{"compound": "BiSn2Sb3Te8", "space_group": "Pm", "method": "rev-vdW-DF2", "mean layer spacing [angstrom]": 13.87}
{"compound": "Al2Ga3P5", "space_group": "R3m", "method": "GGA-PBE", "cell volume per atom [Å^3/atom]": 20.9}
{"compound": "GaMnGe (001)", "space_group": "P4/nmm", "system": "t_film = 11.7 Å", "method": "GGA-PBE", "total magnetic moment per atom [μB/atom]": 0.75}
{"compound": "AlGa3N4", "space_group": "P-43m", "method": "PET-OMat-S (machine-learned potential)", "cell volume per atom [Å^3/atom]": 11.5}
{"compound": "2H-GaSb (10-10)", "system": "t_film = 7.5 Å", "experimental value": "GaSb (F-43m): ionisation energy 4.71 eV (photothreshold)", "method": "DFT-LDA", "IP [eV]": 4.69}
{"compound": "Ti2GeSi3 (100)", "space_group": "C2", "system": "t_film = 8.5 Å", "method": "GGA-PBE", "density of states within about 0.2 eV of the Fermi energy [states/eV per atom]": 0.499}
{"compound": "TaSiC2 (11-20)", "space_group": "R3m", "system": "t_film = 8.0 Å", "method": "rev-vdW-DF2", "work function [eV]": 4.38}
{"compound": "TiSe2", "system": "Bi substituting for Ti in a sheet, 8.33% Bi", "method": "optB88-vdW", "density of states within about 0.4 eV of the Fermi energy [states/eV per atom]": 0.245}
{"compound": "Zn2SrSb2 (11-20)", "space_group": "P-3m1", "system": "t_film = 9.0 Å", "method": "GGA-PBEsol", "E_surf [J/m^2]": 0.50}
{"compound": "Al16Ir7Ti6", "space_group": "Fm-3m", "system": "neutral titanium-on-iridium antisite defect (site 2 of 2), 29 atoms per supercell", "method": "r²SCAN", "average outward movement of the atoms coordinating the defect site [angstrom]": 0.063, "maximum change in position of a host atom [angstrom]": 0.275}
{"compound": "Ga2TeSe", "space_group": "R3m", "system": "free-standing 2D crystal, 2L", "method": "PBEsol+D3", "remark": "doubtful", "CBM depth below vacuum [eV]": 4.55}
{"compound": "SnCuO2", "space_group": "P4mm", "system": "sheet, 2 layers", "method": "PBE+U", "remark": "doubtful", "density of states within about 0.2 eV of the Fermi energy [states/eV per atom]": 0.289}
{"compound": "NbVHf2N4", "space_group": "Pmm2", "method": "GGA-PBEsol", "density of states within about 0.4 eV of the Fermi energy [states/eV per atom]": 0.408}
{"compound": "WTa2S6", "system": "free-standing 2D crystal", "method": "GGA-PBE", "remark": "doubtful: it includes the strain energy of another functional's geometry", "mixing energy relative to isostructural WS2 and TaS2 sheets [meV atom⁻¹]": 14.46}
{"compound": "SnAg2Te3 (100)", "space_group": "Imm2", "system": "t_film = 4.6 Å", "method": "GGA-PBEsol", "IP [eV]": 4.82}
{"compound": "CoFe", "space_group": "R-3m", "experimental value": "CoFe (wairauite, Pm-3m): density 8.2 g/cm³", "method": "GGA-PBEsol", "lattice constant a [angstrom]": 2.497, "lattice parameter c [angstrom]": 12.09, "mass density [g/cm^3]": 8.761, "mean nearest-neighbour (NN) spacing [angstrom]": 2.477, "minimum interatomic distance [angstrom]": 2.477}
{"compound": "LiOH", "system": "neutral vacancy on the oxygen sublattice in a sheet, 24 atoms per supercell", "method": "HSE03", "remark": "doubtful", "CBM depth below vacuum [eV]": 1.57}
{"compound": "Ba2TiVS6", "space_group": "P-3m1", "method": "GGA-PBE", "density of states within about 0.4 eV of the Fermi energy [states/eV per atom]": 0.413, "spin polarization near EF [%]": 22.47, "largest single-site spin moment (m_max) [μB]": 0.224}
{"compound": "Al2Zr5C3", "space_group": "C2/m", "system": "hafnium on the zirconium site (site 3 of 3), substitution level 1/15", "method": "r²SCAN", "ΔE_sub [eV]": -0.03}
{"compound": "Nb2C (10-10)", "space_group": "P-3m1", "system": "t_film = 8.1 Å", "method": "GGA-PBE", "mean nearest-neighbour (NN) spacing [angstrom]": 2.148, "slab thickness between the outermost nuclei [angstrom]": 6.724, "minimum interatomic distance [angstrom]": 2.098}
{"compound": "tetragonal TiCaO3", "space_group": "I4/mcm", "experimental value": "volume 11.76 Å³/atom (298 K, diffraction)", "method": "rigid-ion Morse (force field)", "cell volume per atom [Å^3/atom]": 11.3}
{"compound": "InSb", "system": "(110)-oriented film, film thickness ~9 Å", "method": "GGA-PBEsol", "IP [eV]": 4.55}
{"compound": "SiGe2N4 (010)", "space_group": "P21/m", "system": "t_film = 4.5 Å", "method": "WC", "CBM depth below vacuum [eV]": 5.48}
{"compound": "Bi2Sb2SeTe5", "space_group": "C2/m", "system": "free-standing 2D crystal, 1-layer slab", "method": "PET-MAD-S 1.6+D3(BJ) (machine-learned potential)", "enthalpy of formation [eV/atom]": -0.19}
{"compound": "Ba2SrSi6", "space_group": "P-1", "method": "GGA-PBE", "density of states within about 0.4 eV of the Fermi energy [states/eV per atom]": 0.312}
{"compound": "face-centered cubic Co", "experimental value": "volume 11.17 Å³/atom (diffraction)", "method": "GGA-PBE", "cell volume per atom [Å^3/atom]": 10.9}
{"compound": "SnGe", "space_group": "F-43m", "method": "SCAN", "density of states within about 0.4 eV of the Fermi energy [states/eV per atom]": 0.061}
{"compound": "Co2Pd", "space_group": "P-3m1", "system": "(11-20) surface, 3.9 Å film", "method": "DFT-LDA", "total magnetic moment per atom [μB/atom]": 1.35}
{"compound": "NbVO4", "space_group": "P21/c", "system": "neutral vacancy on the niobium sublattice, 36 atoms per supercell", "method": "r²SCAN", "density of states within about 0.4 eV of the Fermi energy [states/eV per atom]": 0.236, "spin polarization near EF [%]": 98.51, "net spin magnetisation per cell [μB]": 7, "largest single-site spin moment (m_max) [μB]": 1.260}
{"compound": "Al6As4SbP", "space_group": "C222", "method": "PET-MAD-S 1.6+D3(BJ) (machine-learned potential)", "K0 [GPa]": 68}
{"compound": "PtSnSe4", "space_group": "C2/m", "system": "free-standing 2D crystal, 2L", "method": "PBE+D3(BJ)", "cleavage energy Ecl [J/m^2]": 0.44}
{"compound": "SnTiSi2O8", "space_group": "P3m1", "method": "GGA-PBEsol", "cell volume per atom [Å^3/atom]": 21.5}